Calculated properties

DFT-r2SCAN predicts that La4YMg5 [P4/mmm] has a bulk modulus under hydrostatic loading of 34.9 GPa.
r²SCAN+rVV10 predicts that C4H6CdO6 [P-1] has a bulk modulus under hydrostatic loading of 19.5 GPa.
DFT-r2SCAN predicts that RhPd2Pt [P4/mmm] has a bulk modulus under hydrostatic loading of 206 GPa.
r²SCAN+rVV10 predicts that La4GeSb2 [I-42d] has a bulk modulus under hydrostatic loading of 50.7 GPa.
DFT-r2SCAN gives V2Ni3Pd [Pmm2] a bulk modulus under hydrostatic loading of 219 GPa.
DFT-r2SCAN gives Y5Sc5Si6 [Amm2] a bulk modulus under hydrostatic loading of 81.6 GPa.
DFT-r2SCAN gives ordered Mg2Sn0.75Si0.25 [Pm-3m] a bulk modulus under hydrostatic loading of 48.8 GPa.
DFT-r2SCAN predicts that Ba2BiCu3O6 [P4/mmm] has a bulk modulus under hydrostatic loading of 93.9 GPa.
r²SCAN+rVV10 predicts that SrCaCuAl [R3m] has a bulk modulus under hydrostatic loading of 22.4 GPa.
DFT-r2SCAN predicts that AgS2 [Cc] has a bulk modulus under hydrostatic loading of 31.5 GPa.
r²SCAN+rVV10 gives C22H27Cl2NPb [C2] a bulk modulus under hydrostatic loading of 12.9 GPa.
DFT-r2SCAN gives MgThN2 [Pnma] a bulk modulus under hydrostatic loading of 156 GPa.
DFT-r2SCAN predicts that CaO2 [I4/mmm] has a bulk modulus under hydrostatic loading of 72.8 GPa.
DFT-r2SCAN predicts that Sr6BiO8 [Fm-3m] has a bulk modulus under hydrostatic loading of 84.7 GPa.
DFT-r2SCAN predicts that Au2Ga2SeS3 [C2] has a bulk modulus under hydrostatic loading of 31.7 GPa.
DFT-r2SCAN predicts that La2AuGa [Amm2] has a bulk modulus under hydrostatic loading of 56.7 GPa.
DFT-r2SCAN predicts that α-PbGe4O9 has a bulk modulus under hydrostatic loading of 102 GPa.
DFT-r2SCAN gives GaO [P4_12_12] a bulk modulus under hydrostatic loading of 98.1 GPa.
DFT-r2SCAN gives BiBO3 [P2_1/c] a bulk modulus under hydrostatic loading of 60.7 GPa.
r²SCAN+rVV10 predicts that Ga2S3 [I4_1md] has a bulk modulus under hydrostatic loading of 34.1 GPa. Measurements on Ga2S3 (Cc) find a bulk modulus of 49 GPa (powder, high-pressure X-ray diffraction data of Lai et al.).
DFT-r2SCAN predicts that Ba7Ca2 [P-31m] has a bulk modulus under hydrostatic loading of 9.3 GPa.
DFT-r2SCAN gives Sc5Ge3C [P6_3/mcm] a bulk modulus under hydrostatic loading of 94.4 GPa.
DFT-r2SCAN gives Mn4Si7 [P-4c2] a bulk modulus under hydrostatic loading of 154 GPa.
DFT-r2SCAN gives Zr4PtAu3 [Cm] a bulk modulus under hydrostatic loading of 146 GPa.